Calculated properties

compound; space group; case; functional; remark; result; lab value
Mg₂CdO₃; Immm; -; HSE06; -; net spin moment 0.00 μB/atom; -
cubic SrMoO₃; Pm-3m; -; r2SCAN; -; bulk elastic modulus 191 GPa; -
Hf₃Te; Pm-3m; -; r2SCAN; -; "ρ_calc 12.92 g/cm3; formation energy ΔEcp relative to the most competing phases 276 meV atom⁻¹; atomization energy per atom 5.50 eV/atom; total DOS at the Fermi energy 0.85 per eV per atom"; -
Mg₃CdSe₄; Pmn2₁; -; r2SCAN; -; net spin moment 0.00 μB/atom; -
ScNb₂O₆; P2₁/c; -; r2SCAN; -; "difference in %R between polarizations (λ = 633 nm) 8 points; ⟨ε2^inter⟩ (λ = 800–2500 nm) 5.5; mean absorption cross section per unit volume of a small sphere in water at wavelengths from 700 to 1350 nm 19.2 μm² per μm³; mean absorption cross section per unit volume of a small sphere in water at wavelengths from 400 to 700 nm 1.4 μm² per μm³"; -
Sc₅Te₃(10-11); P6₃/mcm; -; r2SCAN+rVV10; -; surface energy per unit area 0.95 J/m^2; -
Mn₂Ga₅; P4/mbm; -; r2SCAN; -; "hyperbolic bandwidth 0.00 eV; C* value in CIELAB colour space 7; lightness in CIE L*a*b* colour space 80; a* (redness/greenness) 0.00; b* value 7; smallest principal value of ħω_p 3.33 eV"; -
Cd₃BeO₄; I-42m; temperature: 300; PBEsol; -; PBEsol phonon thermal conductivity in the c direction at room temperature from the Boltzmann transport equation 5.02 W/m-K; -
HfTe₅; Cmcm; -; rev-vdW-DF2; -; E_f -0.42 eV/atom; -
PbZn₂SiN₄; Pmn2₁; temperature: 300, mass of: Pb, mass: 118.7; Boltzmann equation in the hybrid HSE06, with Pb's mass set to 118.7; -; "coherence fraction κC/κL at room temperature (HSE06 phonon BTE, one element's mass changed) 0.49 %; four-phonon scattering fraction for heat-carrying phonons at room temperature (BTE, HSE06, one element's mass changed) 3.8 %; MFP above which phonons carry half of the heat at room temperature (HSE06 Boltzmann transport, mass of one element altered) 390.3 nm; κL along a at room temperature (HSE06 BTE, one element's mass changed) 33.76 W/m-K; HSE06 phonon thermal conductivity in the b direction at room temperature from Boltzmann transport theory with one element's mass artificially altered 26.70 W/m-K; c-axis κL at room temperature (HSE06, phonon BTE, one element's mass modified) 34.08 W/m-K"; -
GaS₂; P-1; -; r2SCAN+rVV10; -; "ρ_calc 3.34 g/cm3; formation energy ΔEcp relative to the most competing phases 118 meV atom⁻¹; atomization energy per atom 3.62 eV/atom"; -
Mg₃HgSe₄; P-43m; -; Boltzmann equation in r2SCAN+rVV10; -; "ratio of maximum to minimum directional lattice thermal conductivity at room temperature from the Boltzmann transport equation with the r2SCAN functional 1.00; 300 K lattice thermal conductivity (LTC) in the lowest-κ direction from r2SCAN Boltzmann transport calculations 3.09 W/m-K; mean phonon Γ/ω (r2SCAN+vdW, 300 K) 1.8 %; direction-averaged lattice contribution to the thermal conductivity at room temperature from Boltzmann transport theory at the r2SCAN level 3.09 W/m-K"; -
Hf₈C₃N₄; C2/m; -; r2SCAN; -; "root mean square Fermi velocity 6.39 10⁵ m/s; ħω_p,a 4.01 eV; ωp,b 3.82 eV; plasma energy along the c direction 3.70 eV"; -
RuBe4; Cmcm; -; r2SCAN; -; "spin polarization P of the electric current (P < 0 for minority spin) 0.00 %; smallest principal value of the plasma frequency tensor 4.45 eV; ħω_p (largest principal component) 6.38 eV; resistivity–mean free path product 10.2 10⁻¹⁶ Ω m²; ρ0λ along the optimal transport axis 8.3 10⁻¹⁶ Ω m²; highest ρλ among the transport axes 16.3 10⁻¹⁶ Ω m²"; -
Y₃S₄; Cmmm; -; r2SCAN; -; "shear modulus G 45 GPa; E 110 GPa"; -
Ti₂CdC; P6₃/mmc; wavelength: 555, thickness: 200; PBEsol, for the best-conducting or the mean polarisation; above a zero of ε1 at 1.39 eV that is too damped to count; lowest plasmon energy ħω_p (highest-conductivity or averaged polarization) 12.16 eV; -
Mg2InSbN4; Pmn21; -; r2SCAN+rVV10; -; "shear modulus G 64 GPa; E 165 GPa"; -
NbAs; I41md; -; r2SCAN+rVV10; -; net spin moment 0.00 μB/atom; -
Zr₂GeAsTe₂; P-4m2; -; r2SCAN+rVV10; -; average volume per atom 23.8 Å3/atom; -
TbPO4; I41/amd; -; HSE06; 4f levels left out; calculated lowest direct bandgap 7.97 eV; -
TaON; C2/m; -; r2SCAN+rVV10; -; calculated band gap Eg 2.64 eV; band gap = 2.03 eV (powder, optical)
α-CsHF₂; -; -; HSE06; -; calculated lowest direct bandgap 8.62 eV; -
Ta₆Nb₅Rh(100); Immm; -; PBEsol; -; surface energy per unit area 2.55 J/m^2; -
ZnMnSi₂O₆; C2/c; -; r2SCAN, with HSE06's ε∞; -; static dielectric constant 9.2; -
ZrNF; P2₁/c; -; HSE06; -; "lattice contribution to the a-axis thermal conductivity at room temperature (HSE06 + BTE) 3.64 W/m-K; BTE-calculated LTC along the b axis at room temperature using HSE06 6.55 W/m-K; c-axis lattice thermal conductivity at room temperature from the Boltzmann transport equation with HSE06 7.97 W/m-K; phonon mean free path at 50% cumulative lattice thermal conductivity at room temperature (BTE, HSE06) 5.3 nm; isotropic average of κl at room temperature in the absence of isotopic disorder (HSE06 Boltzmann transport calculation) 6.10 W/m-K; proportion of heat-carrying phonon scattering due to 4-phonon interactions at room temperature (Peierls-Boltzmann equation, HSE06 hybrid functional) 8.2 %"; -
Ba3Ge6O9N4; P3; -; r2SCAN; -; net spin moment 0.00 μB/atom; -
Mg₃ZnS₄; I-42m; -; HSE06; -; calculated lowest direct bandgap 4.20 eV; -
tetragonal WSi₂(103); -; -; r2SCAN; -; surface energy per unit area 2.57 J/m^2; -
AgScTe2; P-421m; -; r2SCAN; -; net spin moment 0.00 μB/atom; -
Mo6Fe7; R-3m; -; r2SCAN; -; "hyperbolic bandwidth 0.00 eV; C* value in CIELAB colour space 3; lightness in CIE L*a*b* colour space 83; a* (redness/greenness) 0.00; b* value 3; smallest principal value of ħω_p 1.76 eV"; -
YCu₄In; F-43m; -; r2SCAN; -; net spin moment 0.00 μB/atom; -
Mg₃VO₄; Pm-3m; -; r2SCAN+U; -; "maximum atomic magnetic moment μ_max 2.19 Bohr magnetons; saturation magnetization 0.00 T; magnetic energy difference ΔE = E_other − EFM (lowest-energy other order) -107 meV per magnetic atom"; -